Computed values

Compound, Space group, System, Functional, Remark, Result, experiment
ordered Ba0.5Sr0.5ZrO3, "P4/mmm, No. 123", -0.75% biaxial strain parallel to (001), HSE06@PBE, -, calculated lowest direct band-gap energy E_dir 5.423 eV, -
Sn2CO6, C222, -, GGA-PBE, -, calculated lowest direct band-gap energy E_dir 1.627 eV, -
CuTe2Cl, -, "nanosheet, +3.6% in-plane biaxial strain", HSE06+D3(BJ), -, electron affinity (EA) 4.0 eV, -
ordered Rb0.5K0.5Cu, "Fm-3m, No. 225", 2 GPa, GGA-PBEsol, -, lattice constant a 7.600 Å; density 3.808 g/cm^3; average nearest-neighbor distance ⟨dNN⟩ 3.291 Å; avg. NN distance at the Cu site (8 neighbors) 3.291 Å, -
MoSn2S3Se3, "Cm, No. 8", -, HSE, -, calculated band gap 0.4 eV, -
HfVTi2O8, P422, on the lattice of HfZrTi2O8, GGA-PBE, -, magnetic moment per atom 0.1 μB per atom, -
Ta2O5, "Cmmm, No. 65", -, LDA, -, calculated lowest direct band-gap energy E_dir 2.711 eV, "Ta2O5 (Amm2): band gap 4.0 eV (powder, diffuse reflectance)"
PdPtTe2, "P-3m1, No. 164", +1.2% axial strain in the [1-100] direction, GGA-PBEsol, -, lattice constant a 4.204 Å; unit-cell edge length c 5.591 Å; density 10.91 g/cm^3; average nearest-neighbor distance ⟨dNN⟩ 2.769 Å; minimum first-shell distance around Pt 2.760 Å; longest Pt bond length in the first coordination shell 2.796 Å, -
ScAlO3, "R3, No. 146", -, SevenNet-0 (machine-learned potential), -, GH 89.48 GPa; E_VRH 227.5 GPa; elastic stiffness coefficient c11 351.0 GPa; elastic stiffness coefficient c12 131.8 GPa; elastic stiffness coefficient c13 73.88 GPa; elastic stiffness coefficient c33 262.3 GPa, "ScAlO3 (perovskite, Pnma): shear modulus 140 GPa (isotropic aggregate)"
anti-NiAs-type NbN, -, +0.5% biaxial strain parallel to (0001), GGA-PBEsol, without LO-TO splitting, highest-frequency Γ mode without LO–TO splitting 657 1/cm, -
wurtzite AlN, -, -, GGA-PBEsol, -, Debye temperature ΘD from the average sound velocity 915.6 K, Debye temperature 1150 K (wurtzite)
cuprite Cu2O, -, -, PBE+D3, without LO-TO splitting, highest-frequency Γ mode without LO–TO splitting 644 1/cm, "highest zone-centre phonon 605 cm⁻¹ (cuprite, single crystal, infrared reflectance with Kramers-Kronig transformation)"
EuGa2Al2O7, "C2/c, No. 15", -, PBE+U, -, maximum local spin moment 6.730 Bohr magnetons, -
zinc blende FeN, "F-43m, No. 216", +1.5% biaxial strain parallel to (001), PET-OMat-S (machine-learned potential), without LO-TO splitting, highest-frequency Γ mode without LO–TO splitting 605 1/cm, -
Pt3Zn3Sb2, "Pmm2, No. 25", -, PET-OMAD-S (machine-learned potential), -, lowest zone-center optical phonon frequency (negative if imaginary) 37.24 1/cm, -
ordered Al0.5Ga0.5N, "P4/mmm, No. 123", -, r²SCAN, -, enthalpy of formation -0.8 eV per atom, -